When Rb3AuI2 (I4/mmm) is calculated with HSE06, the lattice constant a is 5.214 Å, the lattice constant c is 22.07 Å, the density is 3.914 g/cm³ and the mean distance to the nearest neighbour is 3.647 Å. When orthorhombic CrIrSe (Cmcm) (on the lattice of CrIrTe) is calculated with rVV10, the lowest optical phonon at the zone centre (negative if imaginary) is 74.57 cm⁻¹. When Zr3Bi (P63/mmc) is calculated with TPSS, the density of states within about 0.2 eV of the Fermi level is 1.212 states/eV per atom. When rhombohedral KLiNb2O6 (R3) is calculated with HSE06 (remark: doubtful), the calculated band gap is 4.11 eV. We ran LDA on monoclinic BaPd2Sn2 (C2/m) (+2.4% uniaxial strain along [100]) and found that its density of states within about 0.2 eV of the Fermi level is 0.551 states/eV per atom. We ran MACE-MPA-0 (machine-learned potential) on rhombohedral CaSb2HfO6 (R3) and found that its bulk modulus is 48 GPa. We ran LDA on orthorhombic H2I3 (Fdd2) and found that its density of states within about 0.2 eV of the Fermi level is 0.499 states/eV per atom. We ran HSE06 on orthorhombic PbZn4Te5 (Imm2) and found that its calculated band gap is 1.66 eV. We ran r2SCAN on tetragonal Nb2Mn (I4/mcm) and found that its density of states within about 0.4 eV of the Fermi level is 1.040 states/eV per atom, its spin polarisation near the Fermi level is -8.33 % and its largest spin moment on one atom is 2.258 μB. We ran rVV10 on monoclinic ZrSSe (P21/m) (-1.5% biaxial strain in the (100) plane) and found that its volume is 24.2 Å³ per atom. We ran PBEsol on hexagonal ScRu3B2 (P6/mmm) and found that its volume is 12.4 Å³ per atom. We ran MACE-MPA-0 (machine-learned potential) on Al2GeO5 (Cmcm) and found that its shear modulus (Hill average) is 96.17 GPa, its Young's modulus (Hill average) is 246.0 GPa, its Poisson's ratio (Hill average) is 0.279, its longitudinal speed of sound in a polycrystal is 8.630 km/s, its transverse speed of sound in a polycrystal is 4.777 km/s and its elastic Debye temperature is 731.2 K. When orthorhombic Al5AsSb4 (Imm2) is calculated with PET-OMAD-S+D3(BJ) (machine-learned potential) (remark: without LO-TO splitting), the highest zone-center phonon frequency is 347 cm⁻¹. We ran mTASK on YZnNiSn2 (I-4m2) (on the lattice of YZnNiGe2) and found that its density of states within about 0.2 eV of the Fermi level is 0.178 states/eV per atom. When SrPb2Bi (P4/mmm) (+0.8% biaxial strain in the (110) plane) is calculated with PBEsol, the mean Fermi velocity is 6.328 10⁵ m/s, the energy relative to the unstrained cell is 0.998 meV/atom and the mean in-plane stress, positive in tension is 0.657 GPa. When cubic WMoCoAl (F-43m) is calculated with HSE06, the density of states within about 0.2 eV of the Fermi level is 0.039 states/eV per atom, the shear modulus (Hill average) is 124.0 GPa, the Young's modulus (Hill average) is 318.0 GPa, the elastic constant C11 is 403.5 GPa, the elastic constant C12 is 163.7 GPa and the elastic constant C44 is 126.8 GPa. When trigonal LiIrTe2 (P-3m1) (+6.75% shear strain between [11-20] and [1-100]) is calculated with B1WC, the energy relative to the unstrained cell is 17.22 meV/atom and the shear stress is 3.844 GPa. When orthorhombic SnSiO4 (Cmmm) (+1.5% shear strain between [001] and [010]) is calculated with r2SCAN-L, the energy relative to the unstrained cell is 0.562 meV/atom and the shear stress is 1.199 GPa. When tetragonal Pb4SeTe3 (P4/mmm) (-1.5% biaxial strain in the (110) plane) is calculated with r2SCAN+rVV10, the volume is 32.0 Å³ per atom. We ran r2SCAN on Pt5InSi (P4/mmm) and found that its density of states within about 0.2 eV of the Fermi level is 0.408 states/eV per atom. Measurements on In3AlP4 (alloy, P63mc) find a band gap of 2.05 eV (nanostructure, 300 K, cathodoluminescence). We ran r2SCAN+rVV10 on In3AlP4 (I-42m) and found that its calculated band gap is 1.71 eV. When Hg3STe2 (C2) is calculated with HSE06, the formation energy is -0.21 eV per atom. We ran HSE06 on monoclinic Ba2Ca2Ag4As3P (Cm) and found that its calculated band gap is 0.63 eV. We ran HSE06 on tetragonal MgAl2Se4 (I-42m) (remark: without LO-TO splitting) and found that its highest zone-center phonon frequency is 422 cm⁻¹. When tetragonal Co4Al3Sn (P4/mmm) is calculated with HSE06, the formation energy is -0.19 eV per atom. When monoclinic Zr2PbGeS6Se2 (Cm) (at 4.5 GPa) is calculated with r2SCAN+D3(BJ), the volume is 21.0 Å³ per atom. When orthorhombic Cs3RbC4N4 (Fmm2) is calculated with N12, the highest zone-centre vibration of the computed cell is 2169 cm⁻¹ and the energy of mixing from RbCN and CsCN in the Pmmn structure is 3.329 meV/atom. When hexagonal Zr4CuGaC2 (P-6m2) is calculated with HSE12, the calculated band gap is 0.00 eV. When orthorhombic MgZr3 (Cmcm) is calculated with optB88-vdW, the formation energy is 0.06 eV per atom. When YZrB4 (P6/mmm) is calculated with HSE12, the calculated band gap is 0.00 eV. We ran AM05 on trigonal LaYCu2O4 (P-3m1) (remark: doubtful) and found that its hole mass (harmonic mean over directions) is 2.247 m_e. We ran PBEsol on trigonal HfPd2P2 (P-3m1) and found that its formation energy is -0.83 eV per atom.